{"compound": "trigonal Mg3Sb2", "system": "point defect Ga_Mg (7-fold site), site fraction 1/27", "method": "DFT (r2SCAN)", "remark": "doubtful", "lattice constant c [Å]": 7.217}
{"compound": "MgCd3Zn2S6", "space_group": "P3m1", "system": "Li substituting for Cd (site 2 of 3), 1 in 9", "method": "r2SCAN0", "remark": "doubtful", "total spin moment m_s of the cell [μ_B]": 0.000, "maximum site-projected spin moment [μ_B]": 0.007}
{"compound": "PtPd2NiSi4", "space_group": "Pm", "system": "neutral point defect V_Pd (next to 2 Pd, 2 Pt and 6 Si), supercell of 32 atoms", "method": "DFT (PBE)", "average outward relaxation of the first-neighbor shell around the defect [Å]": -0.082, "maximum host-atom displacement Δr_max [Å]": 0.255}
{"compound": "hcp Cu", "space_group": "P63/mmc", "system": "(0001) surface, 10.6 Å film", "method": "DFT (PBE)", "calculated band gap [eV]": 0.0, "lab value": "bulk Cu (Fm-3m): band gap = 0 eV (a metal, no gap)"}
{"compound": "ordered In0.5Al1.5O3", "space_group": "R3", "method": "DFT (PBEsol)", "a-axis lattice constant [Å]": 4.974, "lattice constant c [Å]": 13.35}
{"compound": "BN", "space_group": "P-6m2", "system": "freestanding sheet, 1L", "method": "vdW-DF-cx", "energy of cleavage [J/m²]": 0.4}
{"compound": "SnGeSi", "space_group": "P3m1", "method": "DFT (PBE)", "D(E) averaged from about 0.4 eV below to about 0.4 eV above E_F [states/eV per atom]": 0.073}
{"compound": "InAlP2", "space_group": "P-4m2", "method": "DFT (PBEsol)", "a-axis lattice constant [Å]": 4.008, "lattice constant c [Å]": 5.662}
{"compound": "Ga7PAs4Sb2", "space_group": "Cm", "method": "DFT (PBEsol)", "calculated energy gap between occupied and unoccupied states [eV]": 0.000}
{"compound": "InSn", "space_group": "I-4m2", "method": "DFT (PBEsol)", "D(E) averaged from about 0.4 eV below to about 0.4 eV above E_F [states/eV per atom]": 0.528}
{"compound": "Mo2WTe6", "system": "freestanding sheet", "method": "WC", "remark": "doubtful: it includes the strain energy of another functional's geometry", "mixing energy relative to isostructural MoTe2 and WTe2 sheets [meV/atom]": -1.088}
{"compound": "GaBNP", "space_group": "R3m", "system": "(11-20) surface, 8.0 Å film", "method": "HSE06@PBE", "IP [eV]": 5.7}
{"compound": "PdNiSeTe", "space_group": "P3m1", "method": "DFT (PBE)", "cell volume per atom [Å³/atom]": 19}
{"compound": "Hg2ZnCdTe4", "space_group": "I-42m", "method": "DFT (PBEsol)", "largest normal-mode wavenumber at the simulation cell's Brillouin-zone center [1/cm]": 170.8, "excess enthalpy over a mechanical mixture of P-4m2 HgZnTe2 and P-4m2 HgCdTe2 [meV/atom]": -1.536}
{"compound": "Mo2S3Se", "space_group": "P3m1", "system": "Sb substituting for S (site 2 of 3), 8.33% Sb", "method": "GFN1-xTB (tight binding)", "calculated largest gap near E_F [eV]": 0.708, "calculated energy gap between occupied and unoccupied states [eV]": 0.000, "lab value": "Mo2S3Se (alloy, P63/mmc): optical gap = 1.79 eV (1 layer, photoluminescence)"}
{"compound": "Sn3GeSi2N8", "space_group": "Pm", "system": "point defect C_N (site 2 of 8), 6.25% C doping", "method": "hybrid DFT (HSE06)", "calculated energy gap between occupied and unoccupied states [eV]": 1.874, "total spin moment m_s of the cell [μ_B]": 1, "maximum site-projected spin moment [μ_B]": 0.409}
{"compound": "BaZrTe6", "space_group": "Amm2", "system": "freestanding sheet, 2-layer-thick film", "method": "PBE+D3(BJ)", "average nearest-neighbor distance [Å]": 3.093, "geometric thickness (center to center of the outermost atoms) [Å]": 22.70, "avg. interlayer spacing [Å]": 13.06}
{"compound": "TaN", "system": "thin film exposing the (10-10) face, ~8 Å thick, outermost Ta replaced by Nb", "method": "DFT (PBEsol)", "average nearest-neighbor distance [Å]": 2.075, "geometric thickness (center to center of the outermost atoms) [Å]": 5.610, "minimum distance d_min from a substitution site to any atom in the rest of the slab [Å]": 2.059}
{"compound": "ScInN2", "space_group": "P4/mmm", "system": "neutral N vacancy (next to 2 In and 4 Sc), 32-atom cell, from the pure elements", "method": "PET-OMat-S (machine-learned potential)", "E_f [eV]": 2.3}
{"compound": "HfPtS4", "space_group": "P2/m", "system": "freestanding sheet, 3-layer-thick film", "method": "PBE+D3(BJ)", "average nearest-neighbor distance [Å]": 2.431, "geometric thickness (center to center of the outermost atoms) [Å]": 14.28, "avg. interlayer spacing [Å]": 5.611}
{"compound": "PbSiGe2", "space_group": "Pmm2", "method": "optB86b-vdW", "D(E) averaged from about 0.4 eV below to about 0.4 eV above E_F [states/eV per atom]": 0.112}
{"compound": "PtGe2", "space_group": "Pnnm", "system": "neutral point defect Pt_i, supercell of 24 atoms", "method": "LAK", "D(E) averaged from about 0.4 eV below to about 0.4 eV above E_F [states/eV per atom]": 0.272}
{"compound": "InGaNSb", "space_group": "R3m", "system": "(11-20)-oriented surface, 9.7-Å-thick slab", "method": "r2SCAN+D3(BJ)", "remark": "doubtful: it includes the strain energy of another functional's geometry", "specific surface energy [J/m²]": 0.4}
{"compound": "SnCu", "system": "thin film exposing the (10-10) face, ~7 Å thick, outermost Sn replaced by Ta", "method": "DFT (PBEsol)", "workfunction [eV]": 4.8}
{"compound": "AlB3As4", "space_group": "P-43m", "method": "DFT (r2SCAN)", "remark": "doubtful: it includes the strain energy of another functional's geometry", "enthalpy of formation [eV atom⁻¹]": 0.0}
{"compound": "ZnO", "space_group": "Imm2", "system": "neutral point defect O_i, -4.5% biaxial (110) strain, 32-atom supercell, O-rich conditions", "method": "MACE-MPA-0 (machine-learned potential)", "E_f [eV]": 2.0}
{"compound": "Y2GaInN4", "space_group": "R-3m", "system": "neutral point defect In_Ga, 32-atom supercell, referenced to the pure elements", "method": "MACE-MPA-0+D3(BJ) (machine-learned potential)", "E_f [eV]": 0.4}
{"compound": "Pt4Se5S3", "system": "sheet", "method": "DFT (PBEsol)", "average nearest-neighbor distance [Å]": 2.423, "geometric thickness (center to center of the outermost atoms) [Å]": 2.709, "a-axis lattice constant [Å]": 7.263, "b [Å]": 12.58, "avg. distance from S to its 3 NNs [Å]": 2.384, "avg. distance from Se to its 3 NNs [Å]": 2.494}
{"compound": "Al2NP", "space_group": "R3m", "system": "(11-20) surface, 6.9 Å film", "method": "DFT (r2SCAN)", "calculated direct band gap [eV]": 1.781}
{"compound": "C", "space_group": "Fd-3m", "system": "(111) surface, 4.1 Å film, hydrogen-capped", "method": "r2SCAN+rVV10", "calculated band gap [eV]": 3.4, "lab value": "bulk C (diamond, Fd-3m): band gap = 5.4 eV (300 K)"}
{"compound": "SrN2", "space_group": "I4/mmm", "method": "DFT (PBEsol)", "remark": "doubtful: it includes the strain energy of another functional's geometry", "enthalpy of formation [eV atom⁻¹]": -0.6}
{"compound": "ordered Zr0.5Ti0.5Si", "space_group": "Pmn21", "system": "(100)-oriented surface, 7.4-Å-thick slab", "method": "WC", "workfunction [eV]": 3.8}